Within r2SCAN meta-GGA, Mn3Pt [#139] is found to have a mean Bader basin volume V_Bader of Mn of 12.1 Å^3 and a mean Bader basin volume V_Bader of Pt of 22.2 Å^3. BaAg2NiF6 [#14] was studied in r2SCAN+U, where its 4d orbital population per Ag atom (occupied states) equals 9.9, its band center ε_4d − E_VBM of occupied Ag states equals -1.00 eV, its 5p orbital population per Ba atom (occupied states) equals 5.9, its band center ε_5p − E_VBM of occupied Ba states equals -10.71 eV, its 3d orbital population per Ni atom (occupied states) equals 8.1 and its band center ε_3d − E_VBM of occupied Ni states equals -2.20 eV. Within r2SCAN meta-GGA, Na2YHgF8 [#2] is found to have an atomic volume of 13.3 A^3/atom. Within r2SCAN meta-GGA, AlCm3TiS7 [#173] is found to have an aluminum electric field gradient (Vzz) of -0.134 ×10²¹ V/m², an electric field gradient asymmetry η at the aluminum nucleus of 0.68, a magnitude of CQ(Al) of 0.474 MHz, a highest nuclear quadrupole resonance frequency of aluminum of 0.132 MHz, a titanium electric field gradient (Vzz) of -2.39 ×10²¹ V/m² and an electric field gradient asymmetry η at the titanium nucleus of 0.54. Within r2SCAN meta-GGA, CoGe2 [#225] (remark: metallic, and in good metals electrons carry most of the heat) is found to have a κe (Wiedemann–Franz, 300 K) of 39 W/mK, a B/G of 3.42, a vl of 5.02 km s⁻¹, a transverse wave speed cT of 2.30 km s⁻¹, an average sound speed v_avg of 2.60 km s⁻¹, a Debye characteristic temperature of 316 K and a minimum phonon thermal conductivity of 0.90 W/mK. Pb2MnI6 [#162] was studied in r2SCAN+U+rVV10, where its E_f equals -0.76 eV atom⁻¹. Within HSE06 hybrid DFT, La2Co3CuGe4 [#115] is found to have a calculated VBM–CBM gap of 0.00 eV. Ho5In3 [#193] was studied in r2SCAN meta-GGA, where its ε″ (interband, 0.5 eV) equals 51, its ε″ (interband, 0.75 eV) equals 33, its ε″ (interband, 1 eV) equals 29, its ε″ (interband, 1.25 eV) equals 22, its ε″ (interband, 1.5 eV) equals 21 and its ε″ (interband, 2 eV) equals 19. Within r2SCAN+U, YPuO4 [#123] is found to have a net magnetization of 0.50 μ_B/atom. Within r2SCAN meta-GGA, Sc6P3TeS2 [#12] is found to have an ε″ (interband, 0.5 eV) of 13, an ε″ (interband, 0.75 eV) of 4.2, an ε″ (interband, 1 eV) of 4.4, an ε″ (interband, 1.25 eV) of 4.7, an ε″ (interband, 1.5 eV) of 3.6 and an ε″ (interband, 2 eV) of 5.6. Within r2SCAN meta-GGA, Nb2O2(SO4)3 [#33] is found to have a stiffness matrix element C11 of 100 GPa, a stiffness matrix element C12 of 54.8 GPa, a stiffness matrix element C13 of 10.7 GPa, a stiffness matrix element C22 of 105 GPa, a stiffness matrix element C23 of 17.9 GPa and a stiffness matrix element C33 of 47.7 GPa. CaAl2Cl8 [#142] was studied in r2SCAN+rVV10 shifted to the HSE06 gap, where its direct absorption onset at α = 1 μm⁻¹ equals 7.30 eV, its calculated absorption onset relative to the band gap equals 0.37 eV, its direct absorption onset at α = 10 μm⁻¹ equals 7.55 eV, its optical absorption coefficient for vertical transitions at a wavelength of 589 nm equals 0.00 per μm and its photovoltaic efficiency limit of a 0.5 μm film from direct optical transitions equals 0.0 %. Within r2SCAN meta-GGA, SrBiCuOSe2 [#11] is found to have an electron density-of-states effective mass of 1.7 m₀, a CB effective density of states at room temperature of 5.8e+19 cm⁻³, a CB1–CB2 separation of 0.16 eV, a hole effective mass of 1.8 m₀, a hole density-of-states effective mass of 3.3 m₀ and a VB effective density of states at room temperature of 1.5e+20 cm⁻³. Within r2SCAN meta-GGA, AgAu2 [#164] is found to have a bare conduction-electron plasma energy Ep of 8.57 eV, a smallest principal Drude plasma energy ħω_p of 8.37 eV, a negative of the ratio of the real to the imaginary part of the permittivity at 633 nm of 4.5, a percentage of solar radiation absorbed by an opaque slab of 17 %, a T_vis of a 10 nm film of 53 % and a width of the hyperbolic region of 0.00 eV. Within r2SCAN+rVV10, Hg3Nb2(SO4)F10 [Fdd2] is found to have an average Bader charge of Hg of 0.58 e, an average Bader charge of Nb of 3.13 e, an average Bader charge of S of 4.12 e, an average Bader charge of O of -1.37 e and an average Bader charge of F of -0.66 e. MgV2Rh3 [#123] was studied in r2SCAN meta-GGA, where its magnitude of CQ(V) equals 1.55 MHz and its highest nuclear quadrupole resonance frequency of vanadium equals 0.332 MHz. Pd2Au3Sn8 [#10] was studied in r2SCAN meta-GGA, where its atomic volume equals 23.7 A^3/atom. When C2H2CuN3 (P-1) is measured, the volume is 10.84 Å³/atom (293 K, diffraction). Within r2SCAN+rVV10, C2H2CuN3 [#2] is found to have an atomic volume of 10.0 A^3/atom. Within r2SCAN meta-GGA, ZrNi2Ga2 [#129] is found to have an ε″ (interband, 0.5 eV) of 93, an ε″ (interband, 0.75 eV) of 55, an ε″ (interband, 1 eV) of 32, an ε″ (interband, 1.25 eV) of 23, an ε″ (interband, 1.5 eV) of 17 and an ε″ (interband, 2 eV) of 15. La2PtGa2 [C2/m] was studied in r2SCAN meta-GGA, where its B0 equals 66 GPa. orthorhombic Cs2MoO4 was studied in r2SCAN meta-GGA, where its calculated VBM–CBM gap equals 5.09 eV. Within r2SCAN meta-GGA, Sr2BiSnO6 [#14] is found to have a magnitude of CQ(Bi) of 32.4 MHz, a highest nuclear quadrupole resonance frequency of bismuth of 5.00 MHz, a tin electric field gradient (Vzz) of 1.51 ×10²¹ V/m² and an electric field gradient asymmetry η at the tin nucleus of 0.35. CeCd11 [#221] was studied in r2SCAN meta-GGA, where its atomic volume equals 22.7 A^3/atom. Within r2SCAN meta-GGA, Ni8Si2As [C2/m] is found to have a mean Bader basin volume V_Bader of Ni of 11.0 Å^3, a mean Bader basin volume V_Bader of Si of 10.0 Å^3 and a mean Bader basin volume V_Bader of As of 14.2 Å^3. Within r2SCAN+rVV10, KRh2Se4 [#10] is found to have a minimum rhodium–selenium bond distance d_min of 2.47 Å and a minimum potassium–selenium bond distance d_min of 3.26 Å. Within r2SCAN meta-GGA, NiSnSe [#29] is found to have an average Bader charge of Ni of -0.04 e, an average Bader charge of Sn of 0.63 e and an average Bader charge of Se of -0.59 e. Within r2SCAN+rVV10, C16H16N6O8 [#5] is found to have an a-axis hole effective mass of 1.7 m₀ and a hole mass along the b-axis of 2.4 m₀. MgCuAgZn [#216] was studied in r2SCAN meta-GGA, where its bare conduction-electron plasma energy Ep equals 8.94 eV, its position of the lowest plasmon resonance equals 9.80 eV, its negative of the ratio of the real to the imaginary part of the permittivity at 633 nm equals 3.3, its percentage of solar radiation absorbed by an opaque slab equals 19 %, its T_vis of a 10 nm film equals 53 % and its average interband contribution to Im(ε) in the 800–2500 nm range equals 8.0. Ba7Te5Se [#63] was studied in r2SCAN+rVV10, where its saturation magnetisation μ_0M_s equals 0.021 T and its spin polarization of the density of states at the Fermi level equals -4 %. ScFePH [P4/nmm] was studied in r2SCAN meta-GGA, where its scandium electric field gradient (Vzz) equals 1.31 ×10²¹ V/m², its electric field gradient asymmetry η at the scandium nucleus equals 0.00, its magnitude of CQ(Sc) equals 6.95 MHz, its highest nuclear quadrupole resonance frequency of scandium equals 1.49 MHz, its iron electric field gradient (Vzz) equals 2.67 ×10²¹ V/m² and its electric field gradient asymmetry η at the iron nucleus equals 0.00. CaLa3Y3Se8 [#166] was studied in r2SCAN+rVV10, where its B0 equals 69 GPa. tetragonal SrNbO3 was studied in r2SCAN meta-GGA, where its plasma energy ħω_p equals 4.76 eV, its Fermi-surface rms average of vF equals 6.80 ×10⁵ m/s, its electrical resistivity times electron MFP equals 14.8 ×10⁻¹⁶ Ω m², its min. plasma freq. equals 4.71 eV, its maximum plasma frequency equals 4.84 eV and its electrical resistivity times electron mean free path (ρ·λ) for transport along the best axis equals 14.5 ×10⁻¹⁶ Ω m².